Task: estimate the LDA result for rock-salt BaO (space group Fm-3m) ([001], [110] shear strain component = +4.5%).
Answer: computed E_gap 1.7 eV
As measured, unstrained BaO (cubic, Fm-3m) has a band gap of 3.8 eV (300 K).

Q: What does HSE06 give for rhombohedral Ga3B2As4Sb (space group R3m)?
A: The computed E_gap is 0.0 eV.

Task: estimate the vdW-DF3-opt2 result for triclinic BaCaGe4O10 (space group P1).
Answer: computed E_gap 2.3 eV

Q: What does r2SCAN+SOC give for tetragonal MgMnCo2 (space group P4/mmm)?
A: The computed E_gap is 0.0 eV.

Task: estimate the HSE06 result for cubic RhPb2 (space group Fm-3m).
Answer: computed E_gap 0.0 eV
In experiments on RhPb2 (C16, I4/mcm), the band gap is 0 eV (a metal, no gap).

Q: What does LDA give for hexagonal MnGaO3 (space group P63/mmc) (lattice parameters set to NiGaO3 values)?
A: The computed E_gap is 0.0 eV.

Q: What does TASK give for SrCaAuSb (space group F-43m)?
A: The computed E_gap is 1.2 eV.

Q: What does HSE12 give for trigonal ScAl2N3 (space group P3m1) (under an applied pressure of 16 GPa)?
A: The computed E_gap is 4.6 eV.

Q: What does r2SCAN give for Pt2Si (space group I4/mmm)?
A: The computed E_gap is 0.0 eV.

Q: What does HISS give for TiNb2RuN2 (space group Imm2) (on the lattice of TiMo2RuN2)?
A: The computed E_gap is 0.0 eV.

Task: estimate the HSE06 result for orthorhombic TaMoAs2 (space group Imm2) ((100) in-plane biaxial strain of -2%).
Answer: computed E_gap 0.0 eV

Task: estimate the LDA result for cubic Ag3VTe4 (space group P-43m).
Answer: computed E_gap 0.5 eV

Q: What does LDA give for hexagonal RbScTe2 (space group P63/mmc) ((0001) in-plane biaxial strain of -0.8%)?
A: The computed E_gap is 0.5 eV.

Task: estimate the HSE06 result for tetragonal Nb5Fe (space group P4/mmm) ((001) in-plane biaxial strain of +1.6%).
Answer: computed E_gap 0.0 eV

Q: What does DSH give for CuPt-ordered In0.5Al0.5P ((0001) biaxial strain, ε∥ = -3%, ε⊥ = 0)?
A: The computed E_gap is 1.8 eV.
Experimentally, In0.5Al0.5P (alloy, F-43m) has a smallest direct gap of 2.69 eV (film, 5 K).

Q: What does HISS give for PtAu3 (space group Pmmm)?
A: The computed E_gap is 0.0 eV.